DFT results

Q: What does PBEsol give for β-silver iodide (remark: without LO-TO splitting)?
A: The top zone-centre optical mode is 124 cm⁻¹.
Measurements on AgI (P63mc) find a highest zone-centre phonon of 112 cm⁻¹ (nanostructure, Raman scattering).

Task: estimate the PET-OMAD-S (machine-learned potential) result for orthorhombic YScAl2N4 (space group Pmm2, #25) (remark: without LO-TO splitting).
Answer: top zone-centre optical mode 705 cm⁻¹

Q: What does PET-MAD-S 1.6 (machine-learned potential) give for orthorhombic VTaSi2 (space group Pmmm, #47) (remark: without LO-TO splitting)?
A: The top zone-centre optical mode is 429 cm⁻¹.

Q: What does PBE give for a sheet of WMoSe4 (+4% biaxial strain in its plane) (remark: without LO-TO splitting)?
A: The top zone-centre optical mode is 317 cm⁻¹.

Q: What does PBEsol give for half-Heusler TiPtGe (space group F-43m, #216) (remark: without LO-TO splitting)?
A: The top zone-centre optical mode is 248 cm⁻¹.

Q: What does SevenNet-0 (machine-learned potential) give for LuYIn4Ga2 (space group Pmm2) (remark: without LO-TO splitting)?
A: The top zone-centre optical mode is 122 cm⁻¹.

Task: estimate the SevenNet-l3i5 (machine-learned potential) result for cubic potassium tantalate (space group Pm-3m, #221) (remark: without LO-TO splitting).
Answer: top zone-centre optical mode 508 cm⁻¹
Experimentally, it has a highest zone-centre phonon of 546 cm⁻¹ (single crystal, 300 K, hyper-Raman scattering).

Q: What does LDA give for cubic boron nitride (space group F-43m, #216) (uniaxially strained by +3% along [111], zero transverse strain) (remark: without LO-TO splitting)?
A: The top zone-centre optical mode is 1067 cm⁻¹.
When unstrained BN (zinc blende, F-43m) is measured, the highest zone-centre phonon is 1055 cm⁻¹ (UV Raman).

Q: What does LDA give for LiF (space group I4/mmm) (remark: without LO-TO splitting)?
A: The top zone-centre optical mode is 490 cm⁻¹.
When LiF (Fm-3m) is measured, the highest zone-centre phonon is 305.2 cm⁻¹.

Task: estimate the PBEsol result for orthorhombic ordered Sn0.25Ge0.25Si0.5O2 (space group Immm, #71) (P = 12 GPa) (remark: without LO-TO splitting).
Answer: top zone-centre optical mode 937 cm⁻¹

Q: What does PBEsol give for cubic SrCd3F8 (space group Pm-3m, #221) (P = 8 GPa) (remark: without LO-TO splitting)?
A: The top zone-centre optical mode is 425 cm⁻¹.

Task: estimate the rVV10 result for Ti2CCl2 MXene (remark: without LO-TO splitting).
Answer: top zone-centre optical mode 583 cm⁻¹

Task: estimate the PET-OMat-S (machine-learned potential) result for InGaAlSb3 (space group Imm2) (-1% biaxial strain in the (100) plane) (remark: without LO-TO splitting).
Answer: top zone-centre optical mode 310 cm⁻¹

Task: estimate the PET-OMAD-S (machine-learned potential) result for TiSi (space group Cmmm) (remark: without LO-TO splitting).
Answer: top zone-centre optical mode 367 cm⁻¹

Q: What does SevenNet-l3i5 (machine-learned potential) give for Ba3HfZr2O9 (space group Cmmm) (remark: without LO-TO splitting)?
A: The top zone-centre optical mode is 735 cm⁻¹.

Task: estimate the SevenNet-l3i5 (machine-learned potential) result for monoclinic ScInO3 (space group Cm, #8) (remark: without LO-TO splitting).
Answer: top zone-centre optical mode 629 cm⁻¹

Task: estimate the PET-MAD-S 1.6 (machine-learned potential) result for hexagonal Na8Li3InPb4 (space group P-6m2, #187) (remark: without LO-TO splitting).
Answer: top zone-centre optical mode 257 cm⁻¹

Task: estimate the GFN1-xTB (tight binding) result for orthorhombic ordered Ge0.125Si0.875 (space group Amm2, #38) (remark: without LO-TO splitting).
Answer: top zone-centre optical mode 443 cm⁻¹

Task: estimate the LDA result for α2-trititanium aluminide (+3.6% shear deformation between [0001] and [1-100]) (remark: without LO-TO splitting).
Answer: top zone-centre optical mode 331 cm⁻¹

Task: estimate the PBEsol result for HfZrO4 (space group P-4m2) (+1.6% biaxial strain in the (110) plane) (remark: without LO-TO splitting).
Answer: top zone-centre optical mode 646 cm⁻¹

Task: estimate the PET-OMat-S (machine-learned potential) result for orthorhombic Fe2CoPt (space group Pmmm, #47) (remark: without LO-TO splitting).
Answer: top zone-centre optical mode 232 cm⁻¹

Q: What does PET-OMat-S (machine-learned potential) give for orthorhombic Ce4AuCdCu2 (space group Pmmm, #47) (remark: without LO-TO splitting)?
A: The top zone-centre optical mode is 172 cm⁻¹.

Q: What does PBE give for cubic Ba2ScNbO6 (space group Fm-3m, #225) (lattice fixed to that of Ba2YNbO6) (remark: without LO-TO splitting)?
A: The top zone-centre optical mode is 686 cm⁻¹.

Q: What does PBEsol give for 2H-silicon carbide (+1.2% [1-100] uniaxial strain) (remark: without LO-TO splitting)?
A: The top zone-centre optical mode is 822 cm⁻¹.
Measurements on unstrained SiC (3-layer polytype, F-43m) find a highest zone-centre phonon of 795 cm⁻¹ (Raman).